Calculated properties

trigonal CoCuPt in P3m1, no. 156; PET-OMat-S (machine-learned potential); cell volume per atom: 13 Å^3/atom
cubic CrSe2 in Fd-3m, no. 227; r²SCAN+rVV10; cell volume per atom: 21 Å^3/atom
orthorhombic HfMo in Cmmm, no. 65; PBE; cell volume per atom: 18 Å^3/atom
trigonal LiSbTe2 in P-3m1, no. 164, -3% uniaxial strain parallel to [0001]; PBEsol; cell volume per atom: 27 Å^3/atom
orthorhombic Ba3HfO9Ti2 in Amm2, no. 38, +2.4% uniaxial strain parallel to [001]; r2SCAN; cell volume per atom: 14 Å^3/atom
monoclinic ordered CuGa0.5Al0.5O2 in P2/m, no. 10, at 7.5 gigapascals; PBE; cell volume per atom: 10 Å^3/atom
cubic CrLiRu2 in Fm-3m, no. 225, +1% biaxial strain parallel to (001); r2SCAN; cell volume per atom: 12 Å^3/atom
monoclinic GePdPtSi in Pm, no. 6, +1.5% biaxial strain parallel to (001); SevenNet-0 (machine-learned potential); cell volume per atom: 16 Å^3/atom
triclinic CaO14P4V2 in P-1, no. 2; PBE+U; cell volume per atom: 13 Å^3/atom
tetragonal LaNaO6Ru2 in I-42m, no. 121, -0.8% biaxial strain parallel to (001); SevenNet-0 (machine-learned potential); cell volume per atom: 12 Å^3/atom
hexagonal ordered MoS1.5Te0.5 in P-6m2, no. 187, -1% biaxial strain parallel to (0001); LDA; cell volume per atom: 18 Å^3/atom
CuGeSb2Te5 in P3m1; rev-vdW-DF2; cell volume per atom: 28 Å^3/atom
monoclinic Mo3N4Nb in P2/m, no. 10, -1% uniaxial strain parallel to [001]; PBEsol; cell volume per atom: 10 Å^3/atom
orthorhombic O3PbTi in Amm2, no. 38; r2SCAN; cell volume per atom: 13 Å^3/atom [expt.: O3PbTi (P4mm): volume 12.67 Å³/atom (158 K, diffraction)]
D022 TaAl3 in I4/mmm; PBEsol; cell volume per atom: 16 Å^3/atom [expt.: volume 15.75 Å³/atom (293 K, diffraction)]
orthorhombic Ag3Ni3Sn2 in Pmm2, no. 25; MACE-MPA-0 (machine-learned potential); cell volume per atom: 16 Å^3/atom
TiMoNb3Ru5 in Pm, +1% uniaxial strain along [100]; PBE; cell volume per atom: 16 Å^3/atom
tetragonal BaCuO4Zr in I4mm, no. 107, at 8 gigapascals; PBE; cell volume per atom: 13 Å^3/atom
rhombohedral BiGe2SbTe5 in R3m, no. 160; optB88-vdW; cell volume per atom: 33 Å^3/atom
tetragonal BiKO6Ti2 in P4/mmm, no. 123; PBEsol; cell volume per atom: 12 Å^3/atom
cubic ordered LiTa0.5Nb0.5O3 in Fm-3m, no. 225, at 7.5 gigapascals; r2SCAN; cell volume per atom: 12 Å^3/atom
delta-H2Ti, at 3 gigapascals; PET-OMat-S (machine-learned potential); cell volume per atom: 7 Å^3/atom [expt.: H2Ti (Fm-3m) at ambient pressure: volume 7.42 Å³/atom (diffraction)]
rhombohedral ordered InP0.6As0.4 in R3m, no. 160; GFN1-xTB (tight binding); cell volume per atom: 27 Å^3/atom
trigonal ordered Hg0.5Zn0.5Se in P3m1, no. 156, +1% uniaxial strain parallel to [0001]; PBE; cell volume per atom: 28 Å^3/atom
cubic ordered W0.5Mo0.5O3 in Fm-3m, no. 225; PET-OMat-S (machine-learned potential); cell volume per atom: 14 Å^3/atom
BaSrCu2O4 in Amm2, +0.8% uniaxial strain along [100]; MACE-MPA-0 (machine-learned potential); cell volume per atom: 16 Å^3/atom
monoclinic ordered Ta0.5Nb0.5As0.25P0.75 in C2, no. 5, -1% uniaxial strain parallel to [100]; r2SCAN; cell volume per atom: 16 Å^3/atom
monoclinic ordered Hf0.5Zr0.5SeTe in P2/m, no. 10, +2.4% uniaxial strain parallel to [001]; r²SCAN+D3(BJ); cell volume per atom: 29 Å^3/atom
rhombohedral ordered Sc0.5Al0.5N in R-3m, no. 166; PET-OMat-S+D3(BJ) (machine-learned potential); cell volume per atom: 10 Å^3/atom
monoclinic ordered Sn0.125Si0.375Ge0.5 in Cm, no. 8, +0.8% biaxial strain parallel to (001); GFN1-xTB (tight binding); cell volume per atom: 24 Å^3/atom
orthorhombic PtSiW in Cmcm, no. 63; MACE-MPA-0 (machine-learned potential) (remark: doubtful: it relaxed to a cell whose proportions differ from the given one's by over 8%); cell volume per atom: 15 Å^3/atom
cuprite (Cu2O); optB88-vdW; cell volume per atom: 13 Å^3/atom [expt.: volume 12.96 Å³/atom (diffraction)]